hybrid DFT (HSE06) gives Ga3Al2P2Sb3 (I-4m2) a cell volume per atom of 25.3 Å³/atom.
DFT (r2SCAN) gives NaLiZnS2 (P3m1) (+0.75% biaxial strain in the (0001) plane) a cell volume per atom of 18.4 Å³/atom.
DFT (r2SCAN) predicts that the Nb-Cr-Ni compound Nb6Cr5Ni (Immm) (-1.2% uniaxial strain along [001]) has a cell volume per atom of 14.6 Å³/atom.
rSCAN gives GeSi5 (C222) (+1.5% biaxial strain in the (001) plane) a cell volume per atom of 20.9 Å³/atom.
DFT (PBEsol) gives FeCo2Ni2 (R3m) a cell volume per atom of 10.5 Å³/atom.
DFT-LDA gives rocksalt zinc monosulfide (Fm-3m) (-2.4% biaxial strain in the (001) plane) a cell volume per atom of 14.8 Å³/atom. When unstrained ZnS (10-layer polytype, P63mc) is measured, the volume is 19.76 Å³/atom (diffraction).
CHGNet 0.3.0 (machine-learned potential) predicts that SnSi2O6 (C222) (-1.2% biaxial strain in the (001) plane) has a cell volume per atom of 16.8 Å³/atom.
DFT (PBEsol) predicts that yttrium aluminum carbide (YAlC) (Cmcm) has a cell volume per atom of 16.0 Å³/atom.
DFT (PBEsol) gives MgTi2O4 (Cmcm) a cell volume per atom of 9.6 Å³/atom.
DFT (PBEsol) predicts that La2Cu2AlInGa4 (Pmm2) (-1.5% biaxial strain in the (100) plane) has a cell volume per atom of 19.0 Å³/atom.
PET-MAD-S 1.6 (machine-learned potential) predicts that magnesium indium tin antimonide (MgInSnSb) (P4mm) (+0.75% uniaxial strain along [001]) has a cell volume per atom of 25.5 Å³/atom.
DFT (r2SCAN) gives the Cr-Zn compound CrZn (P4/nmm) (spins 90° spiral) a cell volume per atom of 12.7 Å³/atom.
PET-OMat-S (machine-learned potential) gives barium scandium oxide (Ba2Sc2O5) (P4/mmm) (at 3 GPa) a cell volume per atom of 15.7 Å³/atom.
hybrid DFT (HSE06) gives Tl2SiS3 (C2/m) a cell volume per atom of 28.3 Å³/atom.
SevenNet-l3i5 (machine-learned potential) predicts that NiTiO3 (R32) (-3% biaxial strain in the (0001) plane) (remark: not the ground state) has a cell volume per atom of 10.0 Å³/atom. In experiments on unstrained NiTiO3 (R-3), the volume is 10.08 Å³/atom (diffraction).
DFT (r2SCAN) predicts that W5Te8 (C2/m) (+1.5% uniaxial strain along [001]) has a cell volume per atom of 24.3 Å³/atom.
DFT (PBEsol) predicts that zirconium lead cadmium carbide (Zr4PbCdC2) (P-6m2) has a cell volume per atom of 18.0 Å³/atom.
DFT (PBEsol) gives Hg2Cd6S7Se (P3m1) (+2% biaxial strain in the (11-20) plane) a cell volume per atom of 25.8 Å³/atom.
EAM (force field) gives the W-Co-Ni compound WCoNi6 (Fmmm) a cell volume per atom of 11.4 Å³/atom.
r2SCAN-L gives Pt5AlGe (P4/mmm) a cell volume per atom of 15.9 Å³/atom.
GFN1-xTB (tight binding) predicts that the Ni-Cu compound NiCu6 (R-3) has a cell volume per atom of 13.6 Å³/atom.
DFT-LDA gives ZrNiGe2 (P4/nmm) a cell volume per atom of 15.5 Å³/atom.
hybrid DFT (HSE06) predicts that potassium barium molybdenum sulfide (KBaMo6S6) (P-6) has a cell volume per atom of 20.8 Å³/atom.
DFT (r2SCAN) predicts that ordered GeSe0.5S1.5 (Pmc2_1) has a cell volume per atom of 21.4 Å³/atom.
DFT (r2SCAN) predicts that Pt6In2SnSb (P-6m2) has a cell volume per atom of 19.1 Å³/atom.
SevenNet-0 (machine-learned potential) predicts that Nb3Si5C8 (P3m1) has a cell volume per atom of 11.8 Å³/atom.
MACE-MPA-0 (machine-learned potential) gives the W-Pd-Cu compound WPd2Cu (Fmmm) a cell volume per atom of 14.3 Å³/atom.
DFT (PBEsol) predicts that chromium silicide (Cr5Si) (P-3m1) has a cell volume per atom of 11.1 Å³/atom.
DFT-LDA predicts that the V-Fe compound VFe3 (Pm-3m) has a cell volume per atom of 10.4 Å³/atom.
hybrid DFT (HSE06) gives the Ru-Pt-Al compound RuPt3Al4 (P4/mmm) a cell volume per atom of 14.0 Å³/atom.
rev-vdW-DF2 gives ScIn3Se4Te2 (Cm) a cell volume per atom of 29.4 Å³/atom.
MS-PBEl predicts that scandium silver telluride (ScAgTe2) (P3m1) has a cell volume per atom of 29.3 Å³/atom.